## MoWRu4Co2 (P-6m2), -1% biaxial strain in the (0001) plane
revPBE results
magnetic moment: 0.4 μ_B/atom

## TiMoN (I41md), +0.8% (001) biaxial strain
GGA-PBE results
lattice parameter along the a axis: 4.263 Å
unit-cell edge length c: 8.095 Å
crystal density: 7.124 g cm⁻³
mean nearest-neighbour (NN) spacing: 2.055 Å
shortest bond length from Ti to its first coordination sphere: 2.046 Å
maximum distance from Ti to its first-shell neighbors: 2.132 Å

## Si2CGe (P3m1)
PET-OMAD-S (machine-learned potential) results
volume per atom: 16 Å3/atom

## Ga5P3As2 (R3m), keeping the Al5P3As2 lattice
GGA-PBE results
lowest optical phonon frequency at Γ (imaginary shown as negative): 47.35 cm⁻¹

## InGaN2 (P3m1), uniaxially strained by +2.4% along [1-100]
PET-MAD-S 1.6 (machine-learned potential) results
strain energy per atom: 4.589 meV/atom
uniaxial normal stress (compression negative): 4.687 GPa

## LiLaPbP2 (Pmmm), -2.25% (001) biaxial strain
PBE+D3(BJ) results
computed energy band gap: 0.0 eV

## MoCr3O8 (P2/m), -2.4% strain along [001], no Poisson relaxation
GGA-PBE results
magnetic moment: 0.6 μ_B/atom

## W2CrAlN2 (P4mm)
r²SCAN results
density of states within about 0.2 eV of the Fermi energy: 0.553 states/eV per atom

## α-copper gallium oxide
GGA-PBEsol results
G_VRH: 62.49 GPa
polycrystalline Young's modulus (Hill): 166.7 GPa
C11: 243.8 GPa
C12: 86.85 GPa
C13: 108.1 GPa

## GeSb2Te4 (R3m)
r2SCAN+rVV10 results
lowest optical phonon frequency at Γ (imaginary shown as negative): 34.00 cm⁻¹

## HfRhGe (P-62m), under 2 GPa pressure
r²SCAN results
lattice parameter along the a axis: 6.547 Å
unit-cell edge length c: 3.901 Å
crystal density: 12.18 g cm⁻³
mean nearest-neighbour (NN) spacing: 2.595 Å
shortest bond length from Ge to its first coordination sphere: 2.508 Å
maximum distance from Ge to its first-shell neighbors: 2.787 Å
expt.: HfRhGe (P-62m) at ambient pressure: a = 6.591, c = 3.882 Å (X-ray powder diffraction)

## Ga3P2As (P3m1), -1.6% biaxial strain in the (0001) plane
HSE06@PBE results
computed direct gap E_g,dir: 2.227 eV

## VRhAl (P-62m)
GGA-PBE results
volume per atom: 14 Å3/atom

## palladium ditelluride (P-3m1)
rev-vdW-DF2 results
remark: doubtful
ρλ figure of merit for c-axis transport: 15.01 10⁻¹⁶ Ω m²

## HfTiS4 (Cmmm)
GGA-PBEsol results
volume per atom: 21 Å3/atom

## SnSi3C2Ge2 (Cmm2), under 5 GPa pressure
TPSS results
density of states within about 0.2 eV of the Fermi energy: 0.197 states/eV per atom